Calculated properties

formula  space group  case  method  remark  result  measured
TaRuSr2O6  P4/mmm, no. 123  +0.75% uniaxial strain along [110]  GGA-PBEsol  -  cell length a 3.983 Å; lattice parameter c 7.890 Å; ρ 7.342 g cm⁻³; mean distance to the closest neighbouring atom 2.107 Å; distance from strontium to the closest atom in its first coordination shell 2.654 Å; longest Sr bond length in the first coordination shell 2.961 Å  -
VGaSr3O7  I4mm, no. 107  -  PBE+U  -  cell length a 3.865 Å; lattice parameter c 21.18 Å  -
Ga3InB4O12  R32, no. 155  -0.8% biaxial strain in the (0001) plane  GGA-PBE  -  cell length a 9.445 Å; lattice parameter c 7.518 Å; ρ 4.797 g cm⁻³; mean distance to the closest neighbouring atom 1.511 Å; distance from oxygen to the closest atom in its first coordination shell 1.366 Å; longest O bond length in the first coordination shell 1.387 Å  -
VTiO3  R3c, no. 161  -  GGA-PBE  -  cell length a 5.031 Å; lattice parameter c 14.41 Å; ρ 4.632 g cm⁻³; mean distance to the closest neighbouring atom 1.968 Å; distance from oxygen to the closest atom in its first coordination shell 1.950 Å; longest O bond length in the first coordination shell 2.134 Å  -
MoPtS4  P2/m, no. 10  at 1 GPa  rev-vdW-DF2  -  cell length a 5.146 Å; lattice constant b 3.393 Å; lattice parameter c 6.232 Å; ρ 6.399 g cm⁻³; mean distance to the closest neighbouring atom 2.411 Å; distance from molybdenum to the closest atom in its first coordination shell 2.402 Å  -
Sc5AlN6  C2/m  +1.6% biaxial strain in the (001) plane  GGA-PBE  -  cell length a 16.57 Å; lattice constant b 3.194 Å; lattice parameter c 5.429 Å; ρ 4.128 g cm⁻³; mean distance to the closest neighbouring atom 2.193 Å; distance from scandium to the closest atom in its first coordination shell 2.195 Å  -
Pd6GeSi2  P-6, no. 174  -3% biaxial strain in the (0001) plane  GGA-PBE  -  cell length a 6.425 Å; lattice parameter c 3.670 Å; ρ 9.710 g cm⁻³; mean distance to the closest neighbouring atom 2.469 Å; distance from palladium to the closest atom in its first coordination shell 2.419 Å; longest Pd bond length in the first coordination shell 2.959 Å  -
InGa3As2Sb2  Amm2  +3% biaxial strain in the (010) plane  r²SCAN  -  cell length a 4.367 Å; lattice constant b 8.392 Å; lattice parameter c 12.41 Å; ρ 5.238 g cm⁻³; mean distance to the closest neighbouring atom 2.589 Å; distance from antimony to the closest atom in its first coordination shell 2.621 Å  -
Mn2Na2Si2O7  Ama2, no. 40  -  PBE+U  -  cell length a 13.90 Å; lattice constant b 9.674 Å; lattice parameter c 5.269 Å  -
WTe2  Pmn21  -1% uniaxial strain along [010]  r2SCAN+D3(BJ)  -  cell length a 3.511 Å; lattice constant b 6.210 Å; lattice parameter c 14.28 Å; ρ 9.365 g cm⁻³; mean distance to the closest neighbouring atom 2.742 Å; distance from tungsten to the closest atom in its first coordination shell 2.708 Å  WTe2 (orthorhombic Td, Pmn21): a = 3.496, b = 6.282, c = 14.073 Å (earlier experimental lattice parameter, on the paper's own axes); unstrained WTe2 (orthorhombic, Pmn21): density 9.43 g/cm³ (298 K)
cubic perovskite YAlO3  Pm-3m  -  GGA-PBEsol  -  cell length a 3.679 Å; ρ 5.465 g cm⁻³; mean distance to the closest neighbouring atom 1.992 Å; shortest interatomic distance involving Al 1.839 Å  YAlO3 (Pnma): density 5.37 g/cm³ (298 K, Ce-activated)
TiCs2Ge3O9  P6_3/m, no. 176  -  GGA-PBE  -  cell length a 7.318 Å; lattice parameter c 10.55 Å; ρ 4.586 g cm⁻³; mean distance to the closest neighbouring atom 1.959 Å; distance from oxygen to the closest atom in its first coordination shell 1.743 Å; longest O bond length in the first coordination shell 1.822 Å  a = 7.191, c = 10.36 Å (diffraction)
ReTiSnTe6  Cm, no. 8  -  GGA-PBE  doubtful  cell length a 16.46 Å; lattice parameter c 9.990 Å  -
SnGe2N4  P2_1/m, no. 11  -1.5% biaxial strain in the (100) plane  r²SCAN  -  cell length a 8.329 Å; lattice constant b 3.143 Å; lattice parameter c 8.220 Å; ρ 5.611 g cm⁻³; mean distance to the closest neighbouring atom 1.857 Å; distance from nitrogen to the closest atom in its first coordination shell 1.827 Å  -
VW3S8  Imm2, no. 44  -0.5% uniaxial strain along [100]  PBE+D3(BJ)  -  cell length a 3.135 Å; lattice constant b 23.86 Å; lattice parameter c 5.469 Å; ρ 6.973 g cm⁻³; mean distance to the closest neighbouring atom 2.379 Å; distance from tungsten to the closest atom in its first coordination shell 2.384 Å  -
TiVO4  Pmn21  -  GGA-PBE  -  cell length a 2.903 Å; lattice constant b 9.272 Å; lattice parameter c 4.626 Å; ρ 4.343 g cm⁻³; mean distance to the closest neighbouring atom 1.905 Å  -
Zr2GeSiO8  I-4, no. 82  -2.4% uniaxial strain along [001]  GGA-PBEsol  -  cell length a 4.834 Å; lattice parameter c 10.25 Å; ρ 5.700 g cm⁻³; mean distance to the closest neighbouring atom 1.791 Å; distance from germanium to the closest atom in its first coordination shell 1.770 Å; longest Ge bond length in the first coordination shell 1.770 Å  -
CdFe2La2  Pbam, no. 55  -  GGA-PBE  -  cell length a 7.455 Å; lattice constant b 15.31 Å; lattice parameter c 4.148 Å  -
ReMo  Cmm2, no. 35  -  GGA-PBE  -  cell length a 3.134 Å; lattice constant b 4.424 Å; lattice parameter c 13.31 Å; ρ 15.24 g cm⁻³; mean distance to the closest neighbouring atom 2.708 Å; shortest interatomic distance involving Mo 2.711 Å  -
Al3CuCoRu  Amm2, no. 38  +2.4% uniaxial strain along [100]  GGA-PBE  -  cell length a 3.079 Å; lattice constant b 4.100 Å; lattice parameter c 12.37 Å; ρ 6.477 g cm⁻³; mean distance to the closest neighbouring atom 2.533 Å; distance from copper to the closest atom in its first coordination shell 2.564 Å  -
CrAgTe2  R3m, no. 160  +3% biaxial strain in the (0001) plane  GGA-PBE  -  cell length a 4.234 Å; lattice parameter c 21.16 Å; ρ 6.295 g cm⁻³; mean distance to the closest neighbouring atom 2.766 Å; distance from silver to the closest atom in its first coordination shell 2.720 Å; longest Ag bond length in the first coordination shell 3.007 Å  -
ZrPtS2Se2  P3m1  -  PBE+D3(BJ)  -  cell length a 3.673 Å; lattice parameter c 11.22 Å; ρ 6.440 g cm⁻³; mean distance to the closest neighbouring atom 2.536 Å  -
spinel ZnGa2O4  Fd-3m  -  GGA-PBE  -  cell length a 8.464 Å; ρ 5.890 g cm⁻³; mean distance to the closest neighbouring atom 2.008 Å  a = 8.34 Å (H1_1 (spinel type), diffraction), density 6.1544 g/cm³
Ga2TeSe  R3m  -2.4% biaxial strain in the (0001) plane  r2SCAN+D3(BJ)  -  cell length a 3.827 Å; lattice parameter c 25.10 Å; ρ 5.413 g cm⁻³; mean distance to the closest neighbouring atom 2.480 Å; distance from selenium to the closest atom in its first coordination shell 2.482 Å; longest Se bond length in the first coordination shell 2.482 Å  -